Relaxed structures from a DFT study of W on Pb's site in PbS (Fm-3m)

They can include metastable forms and reference structures, such as a clean host or a free molecule. Learned potentials proposed many of the starting structures, and made any amorphous part.

A periodic cell (Pb26S27W, charge +1, net moment 1 μB), relaxed in DD-RSH-CAM with forces of up to 0.12 eV/Å left:
54
Lattice="8.9129 0 -8.9129 0 8.9129 -8.9129 8.9129 8.9129 0" pbc="T T T"
Pb 11.881 11.896 -17.805
S 8.87 8.889 -15.394
Pb 8.942 11.895 -14.868
S 11.873 11.875 -14.873
S 14.839 14.862 -14.917
Pb 5.969 8.926 -14.847
Pb 11.907 8.924 -14.84
Pb 14.884 11.923 -14.82
Pb 11.934 14.853 -14.813
Pb 5.982 5.945 -11.852
S 8.867 5.939 -11.916
Pb 2.988 8.926 -11.864
S 5.905 8.896 -11.927
S 11.87 8.907 -11.93
Pb 14.887 8.932 -11.86
S 8.883 11.833 -11.899
S 14.828 11.843 -11.915
Pb 5.969 11.906 -11.867
Pb 11.926 11.924 -11.863
S 11.827 14.86 -11.907
Pb 8.943 2.983 -11.82
Pb 8.959 8.94 -11.847
Pb 8.955 14.862 -11.811
S 5.918 5.94 -8.962
S 2.437 8.889 -8.961
S 8.875 15.299 -8.957
S 8.885 2.484 -8.948
Pb 6.012 2.983 -8.892
S 11.826 5.939 -8.934
Pb 2.975 5.956 -8.881
Pb 8.961 5.994 -8.872
Pb 5.986 8.938 -8.876
S 8.919 8.929 -8.914
Pb 11.888 8.946 -8.893
S 15.321 8.879 -8.933
S 5.934 11.832 -8.947
S 11.83 11.838 -8.918
Pb 8.953 11.922 -8.88
Pb 6.02 14.86 -8.88
S 5.945 2.941 -5.994
S 8.899 5.938 -6.007
S 2.938 5.959 -5.982
S 5.901 8.908 -5.962
S 11.855 8.922 -5.976
S 8.916 11.839 -6
Pb 3.009 3.002 -5.914
Pb 5.988 5.933 -5.909
Pb 0.04 5.957 -5.946
Pb 8.941 8.946 -5.946
S 2.924 2.941 -2.976
S 5.903 5.946 -3.015
Pb 3.013 5.934 -2.933
S 8.899 8.879 -2.511
W 8.891 8.899 -0.028

A periodic cell (Pb26S27W, charge +1, net moment 3 μB), relaxed in DD-RSH-CAM:
54
Lattice="8.9129 0 -8.9129 0 8.9129 -8.9129 8.9129 8.9129 0" pbc="T T T"
Pb 11.882 11.871 -17.794
S 8.899 8.896 -15.294
Pb 8.954 11.871 -14.866
S 11.862 11.876 -14.883
S 14.834 14.856 -14.925
Pb 5.992 8.922 -14.848
Pb 14.889 11.9 -14.828
Pb 11.938 14.867 -14.811
S 8.859 5.948 -11.908
S 5.916 8.9 -11.913
Pb 8.95 8.932 -11.875
S 11.804 8.905 -11.883
Pb 14.888 8.924 -11.859
S 8.867 11.824 -11.893
Pb 5.977 11.887 -11.857
Pb 11.92 11.9 -11.858
S 14.811 11.855 -11.932
S 11.818 14.855 -11.91
Pb 8.947 2.965 -11.807
Pb 5.986 5.96 -11.848
Pb 11.922 5.952 -11.845
Pb 2.987 8.923 -11.842
Pb 8.955 14.89 -11.804
S 5.925 5.948 -8.971
S 15.239 8.895 -8.958
S 5.939 11.823 -8.963
S 8.876 15.277 -8.957
S 8.886 2.516 -8.946
Pb 6.026 2.964 -8.888
Pb 2.988 5.98 -8.874
Pb 8.967 6.019 -8.865
S 11.801 5.953 -8.94
S 2.538 8.896 -8.933
Pb 5.961 8.931 -8.886
S 8.921 8.929 -8.913
Pb 11.944 8.934 -8.889
S 11.815 11.83 -8.928
Pb 8.964 11.899 -8.87
Pb 6.028 14.89 -8.88
S 5.935 2.944 -6.005
S 2.934 5.948 -5.985
S 8.891 5.953 -6.03
S 5.95 8.905 -6.025
S 11.835 8.916 -5.998
S 8.903 11.83 -6.016
Pb 3.017 2.984 -5.906
Pb 0.047 5.98 -5.933
Pb 5.989 5.952 -5.913
Pb 2.992 8.925 -5.931
Pb 8.946 8.935 -5.891
S 2.912 2.943 -2.984
S 5.89 5.934 -3.028
S 8.872 8.895 -2.594
W 8.901 8.904 -0.019

A periodic cell (Pb26S27W, charge +3, net moment 1 μB), relaxed in DD-RSH-CAM:
54
Lattice="8.9129 0 -8.9129 0 8.9129 -8.9129 8.9129 8.9129 0" pbc="T T T"
Pb 14.876 14.868 -17.815
S 8.9 8.91 -15.358
S 11.896 11.865 -14.858
S 14.89 14.874 -14.9
Pb 5.934 8.916 -14.837
Pb 14.845 11.91 -14.844
Pb 11.903 14.822 -14.843
S 8.886 5.967 -11.865
S 5.935 8.906 -11.898
Pb 8.934 8.914 -11.877
S 11.876 8.911 -11.881
S 8.892 11.851 -11.854
Pb 11.898 11.909 -11.905
S 14.853 11.852 -11.888
Pb 14.848 14.82 -11.899
Pb 8.926 14.865 -11.861
S 11.844 14.873 -11.86
S 8.912 2.447 -8.919
Pb 5.953 2.963 -8.905
S 5.962 5.947 -8.94
Pb 8.923 5.981 -8.912
S 11.862 5.955 -8.906
S 2.443 8.91 -8.935
Pb 5.966 8.916 -8.895
S 8.917 8.914 -8.919
Pb 11.868 8.912 -8.939
S 15.385 8.913 -8.905
Pb 8.914 11.848 -8.921
S 5.967 11.871 -8.934
S 11.866 11.876 -8.897
Pb 11.88 14.86 -8.926
S 8.915 15.379 -8.922
S 5.984 2.953 -5.979
Pb 8.907 2.957 -5.97
S 2.976 5.971 -5.952
S 8.934 5.971 -5.987
Pb 2.961 8.911 -5.951
S 5.952 8.913 -5.957
Pb 8.902 8.914 -5.957
S 8.943 11.859 -5.978
Pb 8.916 14.862 -5.962
Pb 2.989 3.007 -5.932
Pb 5.934 5.915 -5.926
S 11.896 8.919 -5.945
Pb 0.009 2.964 -2.959
Pb 5.93 3.005 -2.991
Pb 2.99 5.915 -2.99
S 5.931 5.959 -2.984
Pb 5.956 8.914 -2.969
Pb 11.9 8.913 -3
S 2.938 2.952 -2.941
S 8.928 8.912 -2.479
Pb 2.958 2.959 -0.021
W 8.914 8.913 -0.006

A periodic cell (Pb26S27W, charge +2, atomic moments summing to 1.7 μB), relaxed in r2SCAN+rVV10:
54
Lattice="8.9129 0 -8.9129 0 8.9129 -8.9129 8.9129 8.9129 0" pbc="T T T"
Pb 11.894 11.876 -17.791
S 8.874 8.941 -15.362
S 11.846 11.869 -14.886
S 14.845 14.888 -14.9
Pb 5.943 8.902 -14.824
Pb 8.94 11.875 -14.837
Pb 14.882 11.894 -14.814
Pb 11.915 14.816 -14.817
Pb 5.956 5.908 -11.861
S 8.875 5.996 -11.878
Pb 2.994 8.902 -11.875
S 5.91 8.92 -11.91
Pb 8.945 8.889 -11.859
S 11.852 8.919 -11.897
S 8.87 11.868 -11.894
S 14.817 11.868 -11.913
S 11.832 14.888 -11.886
Pb 8.942 2.962 -11.817
Pb 5.971 11.894 -11.847
Pb 11.916 11.893 -11.848
Pb 8.934 14.837 -11.819
S 8.874 2.551 -8.945
Pb 6.001 2.962 -8.875
Pb 2.956 5.933 -8.887
Pb 8.943 5.854 -8.876
S 5.941 5.997 -8.944
S 11.817 6.002 -8.922
S 2.458 8.94 -8.944
Pb 5.961 8.89 -8.873
S 8.915 8.899 -8.904
Pb 11.896 8.887 -8.901
S 15.311 8.931 -8.911
W 17.803 8.926 -8.93
Pb 8.948 11.84 -8.869
S 5.926 11.869 -8.948
S 11.808 11.878 -8.93
Pb 5.998 14.837 -8.883
S 8.883 15.33 -8.936
S 5.926 2.96 -5.992
Pb 0.018 5.934 -5.95
S 2.942 5.97 -5.964
S 8.897 6.002 -6
S 5.921 8.92 -5.968
S 11.858 8.915 -5.959
S 8.889 11.879 -6.009
Pb 3.009 2.987 -5.897
Pb 5.952 5.909 -5.908
Pb 2.97 8.901 -5.935
Pb 8.917 8.885 -5.923
S 2.914 2.959 -2.981
Pb 2.997 5.909 -2.953
S 5.908 5.979 -2.997
Pb 5.965 8.905 -2.941
S 8.909 8.931 -2.509

A periodic cell (Pb26S27W, charge +4), relaxed in HSE06:
54
Lattice="8.9129 0 -8.9129 0 8.9129 -8.9129 8.9129 8.9129 0" pbc="T T T"
S 8.893 8.908 -15.404
S 11.89 11.87 -14.858
S 14.893 14.87 -14.903
Pb 8.911 5.949 -14.832
Pb 8.907 11.869 -14.839
Pb 14.834 11.919 -14.836
Pb 11.917 14.819 -14.83
S 8.889 5.942 -11.883
S 5.943 8.905 -11.895
Pb 8.932 8.918 -11.88
S 11.877 8.914 -11.879
S 8.897 11.879 -11.875
Pb 11.907 11.917 -11.909
S 14.858 11.859 -11.888
Pb 14.833 14.815 -11.913
S 11.842 14.87 -11.854
S 8.914 2.372 -8.923
Pb 2.999 5.949 -8.921
S 5.953 5.939 -8.943
S 11.873 5.943 -8.902
Pb 8.922 5.991 -8.91
Pb 14.843 5.955 -8.904
S 2.433 8.909 -8.94
Pb 5.946 8.918 -8.901
S 8.915 8.914 -8.916
Pb 11.88 8.916 -8.932
S 15.399 8.917 -8.898
Pb 8.913 11.839 -8.918
Pb 2.993 11.871 -8.925
S 5.96 11.882 -8.934
S 11.877 11.882 -8.896
Pb 14.829 11.879 -8.915
S 8.918 15.448 -8.918
S 5.987 2.955 -5.984
S 8.932 5.944 -5.965
S 2.969 5.966 -5.953
S 5.953 8.915 -5.959
S 8.938 11.882 -5.96
Pb 2.997 3.01 -5.922
Pb 5.922 5.91 -5.921
Pb 2.978 8.912 -5.943
Pb 8.902 8.916 -5.948
S 11.889 8.919 -5.946
Pb 14.825 8.91 -5.915
Pb 3.004 -0.001 -3.005
Pb 5.92 3.008 -3
Pb 2.996 5.913 -2.994
S 5.94 5.956 -2.979
Pb 8.93 5.96 -2.987
Pb 5.939 8.919 -2.979
Pb 8.92 11.877 -3.003
S 2.935 2.955 -2.936
S 8.937 8.917 -2.438
W 8.909 8.908 -0.003

A periodic cell (Pb26S27W, charge +2, atomic moments summing to 1.8 μB), relaxed in HSE06:
54
Lattice="8.9129 0 -8.9129 0 8.9129 -8.9129 8.9129 8.9129 0" pbc="T T T"
S 8.882 8.886 -15.384
Pb 11.891 8.923 -14.856
Pb 8.942 11.894 -14.871
S 11.862 11.855 -14.885
S 14.839 14.86 -14.919
Pb 5.954 8.927 -14.83
Pb 14.879 11.916 -14.825
Pb 11.928 14.845 -14.819
S 8.871 5.951 -11.905
Pb 3.005 8.927 -11.88
S 5.912 8.9 -11.919
S 11.849 8.903 -11.901
Pb 14.89 8.927 -11.857
S 8.881 11.817 -11.881
S 14.828 11.839 -11.916
Pb 5.973 11.916 -11.861
Pb 11.922 11.916 -11.868
S 11.825 14.86 -11.905
Pb 8.95 2.989 -11.817
Pb 5.984 5.935 -11.849
Pb 8.96 8.945 -11.84
Pb 8.955 14.871 -11.817
S 5.927 5.951 -8.959
S 2.447 8.886 -8.951
S 8.876 15.284 -8.955
S 8.892 2.48 -8.941
Pb 6.015 2.987 -8.886
Pb 11.878 2.982 -8.894
S 11.8 5.949 -8.942
Pb 2.988 5.957 -8.884
Pb 8.961 6.014 -8.872
Pb 5.995 8.944 -8.878
S 8.923 8.928 -8.91
Pb 11.878 8.947 -8.907
S 15.333 8.89 -8.92
S 5.952 11.817 -8.949
S 11.816 11.818 -8.927
Pb 8.952 11.949 -8.88
Pb 6.014 14.87 -8.881
S 5.939 2.934 -5.995
S 2.932 5.957 -5.988
S 8.889 5.951 -6.031
S 5.931 8.904 -5.981
Pb 8.929 8.946 -5.955
S 11.864 8.913 -5.969
S 8.903 11.82 -6.017
Pb 3.012 3.014 -5.91
Pb 5.979 5.939 -5.91
Pb 0.038 5.958 -5.933
S 2.924 2.934 -2.981
S 5.904 5.95 -3.014
Pb 3.012 5.938 -2.942
S 8.911 8.891 -2.5
W 8.894 8.894 -0.025

A periodic cell (Pb26S27W, charge +1, atomic moments summing to 1.4 μB), relaxed in HSE06 with forces of up to 0.10 eV/Å left:
54
Lattice="8.9129 0 -8.9129 0 8.9129 -8.9129 8.9129 8.9129 0" pbc="T T T"
Pb 11.88 11.897 -17.806
S 8.867 8.885 -15.403
Pb 8.941 11.896 -14.869
S 11.87 11.875 -14.876
S 14.837 14.858 -14.917
Pb 5.968 8.927 -14.847
Pb 11.908 8.924 -14.838
Pb 14.883 11.925 -14.819
Pb 11.933 14.855 -14.814
S 8.867 5.935 -11.917
Pb 2.989 8.927 -11.866
S 5.902 8.896 -11.93
S 11.869 8.906 -11.933
Pb 14.892 8.932 -11.855
S 8.882 11.835 -11.9
S 14.829 11.844 -11.914
Pb 5.97 11.906 -11.866
Pb 11.928 11.926 -11.864
S 11.827 14.857 -11.908
Pb 8.945 2.984 -11.817
Pb 5.985 5.948 -11.85
Pb 8.963 8.944 -11.839
Pb 8.957 14.865 -11.807
S 5.917 5.936 -8.963
S 2.428 8.885 -8.965
S 8.875 15.303 -8.957
S 8.884 2.479 -8.948
Pb 6.014 2.983 -8.889
S 11.825 5.932 -8.936
Pb 2.975 5.957 -8.881
Pb 8.962 5.999 -8.87
Pb 5.994 8.942 -8.873
S 8.921 8.932 -8.912
Pb 11.884 8.949 -8.891
S 15.326 8.878 -8.936
S 5.933 11.834 -8.948
S 11.83 11.839 -8.919
Pb 8.954 11.921 -8.879
Pb 6.024 14.863 -8.878
S 5.942 2.942 -5.994
S 8.898 5.931 -6.008
S 2.935 5.954 -5.985
S 5.897 8.906 -5.963
Pb 8.943 8.949 -5.951
S 11.853 8.921 -5.978
S 8.914 11.84 -6
Pb 3.01 3.003 -5.914
Pb 5.989 5.934 -5.908
Pb 0.039 5.958 -5.946
S 2.924 2.941 -2.978
S 5.904 5.943 -3.014
Pb 3.013 5.935 -2.932
S 8.896 8.877 -2.506
W 8.892 8.901 -0.027

A periodic cell (Pb26S27W, charge +3, atomic moments summing to 0.9 μB), relaxed in HSE06:
54
Lattice="8.9129 0 -8.9129 0 8.9129 -8.9129 8.9129 8.9129 0" pbc="T T T"
Pb 14.874 14.864 -17.812
S 8.9 8.91 -15.37
S 11.895 11.866 -14.859
S 14.889 14.873 -14.899
Pb 5.933 8.916 -14.833
Pb 14.843 11.91 -14.843
Pb 11.903 14.821 -14.842
S 8.888 5.965 -11.867
S 5.932 8.906 -11.9
Pb 8.933 8.914 -11.868
S 11.876 8.911 -11.88
S 8.894 11.852 -11.856
Pb 11.899 11.91 -11.907
S 14.854 11.853 -11.887
Pb 14.849 14.82 -11.899
Pb 8.928 14.864 -11.864
S 11.846 14.871 -11.861
S 8.912 2.435 -8.919
Pb 5.951 2.968 -8.903
S 5.958 5.945 -8.939
Pb 8.923 5.988 -8.912
S 11.865 5.953 -8.907
S 2.427 8.91 -8.935
Pb 5.977 8.916 -8.897
S 8.917 8.913 -8.918
Pb 11.857 8.912 -8.937
S 15.401 8.913 -8.906
Pb 8.915 11.84 -8.92
S 5.964 11.873 -8.933
S 11.87 11.877 -8.898
Pb 11.881 14.856 -8.927
S 8.915 15.392 -8.922
S 5.982 2.955 -5.978
Pb 8.905 2.959 -5.968
S 2.976 5.97 -5.953
S 8.932 5.97 -5.985
S 5.952 8.913 -5.958
Pb 8.904 8.914 -5.966
S 8.941 11.86 -5.976
Pb 8.915 14.861 -5.959
Pb 2.987 3.008 -5.932
Pb 5.934 5.915 -5.925
Pb 2.961 8.91 -5.948
S 11.899 8.919 -5.943
Pb 0.011 2.966 -2.961
Pb 5.931 3.006 -2.992
Pb 2.991 5.915 -2.991
S 5.932 5.958 -2.983
Pb 5.957 8.915 -2.973
Pb 11.901 8.913 -3.004
S 2.94 2.953 -2.942
S 8.927 8.912 -2.467
Pb 2.959 2.963 -0.023
W 8.914 8.913 -0.006

A periodic cell (Pb26S27W, charge +4), relaxed in DD-RSH-CAM:
54
Lattice="8.9129 0 -8.9129 0 8.9129 -8.9129 8.9129 8.9129 0" pbc="T T T"
S 8.891 8.908 -15.404
S 11.891 11.87 -14.858
S 14.896 14.871 -14.905
Pb 8.912 5.949 -14.835
Pb 8.909 11.867 -14.843
Pb 14.837 11.92 -14.839
Pb 11.918 14.821 -14.83
S 8.889 5.943 -11.882
S 5.944 8.905 -11.893
Pb 8.932 8.918 -11.88
S 11.877 8.914 -11.879
S 8.897 11.879 -11.874
Pb 11.905 11.918 -11.906
S 14.858 11.859 -11.888
Pb 14.833 14.817 -11.914
S 11.84 14.871 -11.852
S 8.914 2.371 -8.923
Pb 2.995 5.949 -8.92
S 5.954 5.94 -8.943
S 11.872 5.943 -8.901
Pb 8.921 5.998 -8.911
Pb 14.846 5.957 -8.905
S 2.433 8.908 -8.943
Pb 5.946 8.919 -8.901
S 8.915 8.914 -8.916
Pb 11.881 8.916 -8.932
S 15.398 8.917 -8.896
Pb 8.914 11.832 -8.917
Pb 2.989 11.87 -8.924
S 5.961 11.882 -8.935
S 11.876 11.882 -8.895
Pb 14.832 11.878 -8.917
S 8.918 15.449 -8.918
S 5.989 2.954 -5.987
S 8.933 5.945 -5.966
S 2.969 5.966 -5.953
S 5.953 8.915 -5.958
S 8.939 11.882 -5.962
Pb 2.998 3.009 -5.922
Pb 5.926 5.91 -5.924
Pb 2.977 8.912 -5.943
Pb 8.903 8.916 -5.948
S 11.887 8.919 -5.947
Pb 14.825 8.91 -5.915
Pb 5.92 3.006 -3
Pb 2.994 5.912 -2.991
S 5.941 5.956 -2.979
Pb 8.929 5.961 -2.984
Pb 5.939 8.919 -2.979
Pb 11.916 8.912 -3.004
Pb 8.918 11.877 -2.999
S 2.933 2.954 -2.933
S 8.939 8.918 -2.438
W 8.909 8.908 -0.003

A periodic cell (Pb26S27W, charge +2, atomic moments summing to 1.8 μB), relaxed in DD-RSH-CAM:
54
Lattice="8.9129 0 -8.9129 0 8.9129 -8.9129 8.9129 8.9129 0" pbc="T T T"
Pb 11.882 11.894 -17.805
S 8.878 8.89 -15.379
Pb 8.944 11.893 -14.868
S 11.863 11.854 -14.884
S 14.838 14.862 -14.922
Pb 5.95 8.924 -14.831
Pb 14.883 11.915 -14.826
Pb 11.925 14.845 -14.822
Pb 5.981 5.933 -11.854
S 8.87 5.95 -11.907
Pb 3.003 8.925 -11.884
S 5.912 8.901 -11.92
S 11.855 8.903 -11.903
Pb 14.894 8.927 -11.852
S 8.88 11.816 -11.879
S 14.828 11.835 -11.916
Pb 5.973 11.916 -11.862
Pb 11.921 11.915 -11.865
S 11.822 14.862 -11.905
Pb 8.95 2.982 -11.814
Pb 8.96 8.942 -11.844
Pb 8.952 14.876 -11.815
S 5.925 5.95 -8.96
S 2.452 8.89 -8.954
S 5.954 11.816 -8.95
S 8.878 15.288 -8.953
S 8.894 2.484 -8.939
Pb 6.019 2.98 -8.887
Pb 2.984 5.956 -8.885
Pb 8.954 6.013 -8.878
S 11.8 5.953 -8.942
Pb 5.992 8.94 -8.878
S 8.921 8.928 -8.912
Pb 11.881 8.942 -8.911
S 15.331 8.894 -8.915
S 11.814 11.814 -8.926
Pb 8.949 11.96 -8.882
Pb 6.016 14.877 -8.883
S 5.942 2.93 -5.995
S 2.933 5.96 -5.987
S 8.888 5.956 -6.03
S 5.929 8.903 -5.976
Pb 8.924 8.942 -5.953
S 11.863 8.914 -5.971
S 8.905 11.815 -6.018
Pb 3.012 3.016 -5.909
Pb 5.983 5.935 -5.909
Pb 0.038 5.958 -5.936
Pb 2.977 8.922 -5.944
S 2.924 2.93 -2.978
S 5.905 5.955 -3.012
Pb 3.011 5.935 -2.938
S 8.915 8.894 -2.501
W 8.896 8.898 -0.022

A periodic cell (Pb26S27W, charge +1, atomic moments summing to 1.4 μB), relaxed in DD-RSH-CAM:
54
Lattice="8.9129 0 -8.9129 0 8.9129 -8.9129 8.9129 8.9129 0" pbc="T T T"
Pb 11.888 11.896 -17.805
S 8.869 8.89 -15.398
Pb 8.943 11.895 -14.864
S 11.872 11.872 -14.875
S 14.838 14.861 -14.917
Pb 5.969 8.926 -14.85
Pb 14.889 11.923 -14.821
Pb 11.931 14.853 -14.816
Pb 5.981 5.943 -11.854
S 8.867 5.94 -11.915
Pb 2.987 8.926 -11.866
S 5.904 8.898 -11.928
S 11.873 8.906 -11.932
Pb 14.891 8.931 -11.855
S 8.881 11.833 -11.897
S 14.83 11.842 -11.914
Pb 5.971 11.907 -11.867
Pb 11.926 11.923 -11.86
S 11.827 14.86 -11.907
Pb 8.947 2.98 -11.816
Pb 8.96 8.939 -11.846
Pb 8.954 14.868 -11.807
S 5.919 5.94 -8.963
S 2.432 8.89 -8.962
S 8.877 15.304 -8.955
S 8.888 2.483 -8.945
Pb 6.017 2.978 -8.89
S 11.823 5.939 -8.935
Pb 2.974 5.956 -8.881
Pb 8.954 5.996 -8.878
Pb 5.988 8.937 -8.877
S 8.916 8.928 -8.917
Pb 11.881 8.944 -8.897
S 15.325 8.882 -8.933
S 5.936 11.832 -8.949
S 11.828 11.837 -8.918
Pb 8.951 11.926 -8.882
Pb 6.023 14.866 -8.881
S 5.944 2.94 -5.993
S 8.898 5.938 -6.009
S 2.936 5.958 -5.984
S 5.898 8.906 -5.958
Pb 8.936 8.944 -5.953
S 11.854 8.921 -5.976
S 8.916 11.837 -6.003
Pb 3.008 3.005 -5.915
Pb 5.991 5.929 -5.908
Pb 0.039 5.958 -5.947
Pb 2.995 8.921 -5.924
S 2.925 2.94 -2.977
S 5.904 5.947 -3.013
Pb 3.012 5.931 -2.929
S 8.898 8.882 -2.506
W 8.894 8.903 -0.024

A periodic cell (Pb26S27W, charge +3, atomic moments summing to 0.9 μB), relaxed in DD-RSH-CAM:
54
Lattice="8.9129 0 -8.9129 0 8.9129 -8.9129 8.9129 8.9129 0" pbc="T T T"
Pb 14.877 14.873 -17.815
S 8.898 8.909 -15.368
S 11.898 11.865 -14.857
S 14.889 14.874 -14.9
Pb 14.847 11.91 -14.845
Pb 11.902 14.821 -14.844
S 8.887 5.964 -11.865
S 5.932 8.906 -11.903
Pb 8.935 8.914 -11.876
S 11.88 8.911 -11.886
S 8.893 11.852 -11.854
Pb 11.896 11.909 -11.904
S 14.851 11.851 -11.889
Pb 14.85 14.819 -11.898
Pb 8.925 14.868 -11.861
S 11.845 14.872 -11.861
S 8.911 2.438 -8.92
Pb 5.952 2.96 -8.905
S 5.961 5.944 -8.94
Pb 8.922 5.989 -8.912
S 11.863 5.952 -8.907
S 2.434 8.909 -8.937
Pb 5.971 8.916 -8.895
S 8.917 8.914 -8.918
Pb 11.864 8.912 -8.939
S 15.394 8.914 -8.903
Pb 8.915 11.84 -8.92
S 5.966 11.874 -8.933
S 11.867 11.878 -8.897
Pb 11.88 14.863 -8.925
S 8.916 15.389 -8.921
S 5.983 2.954 -5.978
Pb 8.907 2.954 -5.971
S 2.978 5.971 -5.95
S 8.933 5.97 -5.987
Pb 2.959 8.911 -5.956
S 5.949 8.913 -5.953
Pb 8.902 8.914 -5.961
S 8.943 11.86 -5.978
Pb 8.916 14.864 -5.961
Pb 5.932 0.003 -5.928
Pb 2.988 3.008 -5.933
Pb 5.937 5.915 -5.927
S 11.898 8.919 -5.94
Pb 0.008 2.963 -2.96
Pb 5.932 3.007 -2.99
Pb 2.989 5.916 -2.989
S 5.929 5.96 -2.985
Pb 5.958 8.914 -2.964
Pb 11.9 8.913 -2.994
S 2.939 2.953 -2.941
S 8.929 8.913 -2.469
Pb 2.957 2.954 -0.02
W 8.914 8.913 -0.006
